* cubic La₂SiZn [Fm3̄m]: DFT-r2SCAN V/N 25.8 A^3/atom
* rhombohedral AlFe₂La [R3̄m]: DFT-HSE06 DOS within ~0.2 eV of E_F 0.591 states/eV per atom, spin polarization near the Fermi level -6.81 %, highest spin magnetic moment among all atomic sites 2.928 Bohr magnetons
* orthorhombic K₂PtS₂ [Cmc2₁]: rev-vdW-DF2 effective mass of electrons 0.74 m₀
* tetragonal Cd₂GaNaSe₄ [I4̄2m]: r2SCAN+D3(BJ) V/N 27.3 A^3/atom
* trigonal I₂Sr₂Te [P3̄m1], (0001) biaxial strain, ε_∥ = +2%, ε_⊥ = 0: HSE06+D3 theoretical E_g 3.68 eV
* tetragonal InP (indium phosphide) [P4₂/mnm]: GFN1-xTB (tight binding) V/N 28.3 A^3/atom [experiment: InP (F-43m): volume = 25.03 Å³/atom (diffraction)]
* cubic As₃Ga₄Sb [P4̄3m]: DFT-r2SCAN lowest zone-centre optic mode frequency (negative when imaginary) 75.51 1/cm, lattice thermal conductivity at 300 K, averaged over x, y and z 27.25 W/(m·K), average lattice thermal conductivity of the isotopically pure crystal at 300 K 27.79 W/(m·K)
* orthorhombic GaN₈Sc₆Y [Cmmm]: BEEF-vdW effective mass of electrons 0.25 m₀
* tetragonal Hf₂NiRh [P4/mmm]: DFT-r2SCAN DOS within ~0.2 eV of E_F 0.897 states/eV per atom
* rhombohedral CsN₃ (cesium azide) [R3̄m]: PET-OMAD-S (machine-learned potential) lowest zone-centre optic mode frequency (negative when imaginary) 100.1 1/cm
* NaSnP [P63mc]: rev-vdW-DF2 lowest zone-centre optic mode frequency (negative when imaginary) 36.83 1/cm
* tetragonal HfO₄Pt [I4₁md], keeping the GePtO₄ lattice: SevenNet-l3i5+D3(BJ) (machine-learned potential) lowest zone-centre optic mode frequency (negative when imaginary) -178.3 1/cm
* tetragonal BePbS₄Zn₂ [I4̄2m]: DFT-r2SCAN m_h* (harmonic average over directions) 0.532 m₀
* rhombohedral GeLa₂Rh₃ [R3̄m]: PET-OMat-S (machine-learned potential) bulk modulus 113 GPa
* monoclinic Br₃ClFr₂K₂ [Pm]: DFT-HSE06 mixing energy relative to FrKCl₂ and FrKBr₂ in the R3̄m structure 3.139 meV/atom
* TiTa3 [P4/nmm], on the lattice of TiV3: PBEsol+DMFT theoretical E_g 0.00 eV
* trigonal AsGaInSb [P3m1]: DFT-PBEsol formation energy from the elements -0.14 eV atom⁻¹
* Lu6TeO12 [R-3]: DFT-PBEsol mass density 9.415 g/cm3, average nearest-neighbour interatomic distance 2.071 Å, unit-cell parameter a 9.585 Å, c 9.106 Å, avg. NN distance at the Lu site (7 neighbors) 2.292 Å
* tetragonal Ag₅Al [P4/mmm], +0.75% [100] uniaxial strain: DFT-PBEsol V/N 16.4 A^3/atom
* tetragonal Al₂Co₃Fe [P4/mmm]: MACE-MPA-0 (machine-learned potential) V/N 11.7 A^3/atom
* hexagonal HfTa₂ [P6̄m2]: DFT (LDA) theoretical E_g 0.00 eV
* In4GaBP6 [C222]: DFT-r2SCAN m_h* (harmonic average over directions) 0.202 m₀
* orthorhombic AuBr₃Cs₂Rb₂ [Cmmm]: r2SCAN+D4 V/N 44.8 A^3/atom
* orthorhombic AsCaCdSbSr [Cmc2₁], +2% [100] uniaxial strain: DFT-HSE06 lowest zone-centre optic mode frequency (negative when imaginary) 50.23 1/cm
* rhombohedral TeS₂ (tellurium disulfide) [R3̄m], +3.6% [112̄0] uniaxial strain: r2SCAN+D3(BJ) elastic strain energy 8.179 meV/atom, applied uniaxial stress (σ > 0 for tension) 2.882 GPa
* rhombohedral As₃Cd₂KMg₂ [R3̄m]: TM V/N 24.9 A^3/atom
* tetragonal AgMgRbTe₂ [I4̄m2], +1% [001] uniaxial strain: SCAN elastic strain energy 0.249 meV/atom, applied uniaxial stress (σ > 0 for tension) 0.318 GPa
* monoclinic MoO₂S₂Tl₂ [C2/c]: DFT-PBEsol m_h* (harmonic average over directions) 0.854 m₀, Voigt–Reuss–Hill shear modulus 5.19 GPa, Hill-averaged Young's modulus 14.12 GPa, ν (Hill average) 0.359, v_L (polycrystal) 1.967 km/s
* monoclinic Al₄CuMg [C2/m], keeping the MgAgAl₄ lattice: MACE-MPA-0 (machine-learned potential) (remark: without LO-TO splitting) highest-frequency Γ mode without LO–TO splitting 268 1/cm
* Ga4BAs5 [R3m], -0.5% uniaxial strain along [11-20]: DFT-PBEsol lowest zone-centre optic mode frequency (negative when imaginary) 45.26 1/cm
* rhombohedral CoGe₄Pd [R3̄m], under biaxial strain of -1% in the (0001) plane: DFT-r2SCAN lowest zone-centre optic mode frequency (negative when imaginary) 58.76 1/cm
* CsRbZn2I6 [Cm]: mTASK (remark: doubtful) m_h* (harmonic average over directions) 1.104 m₀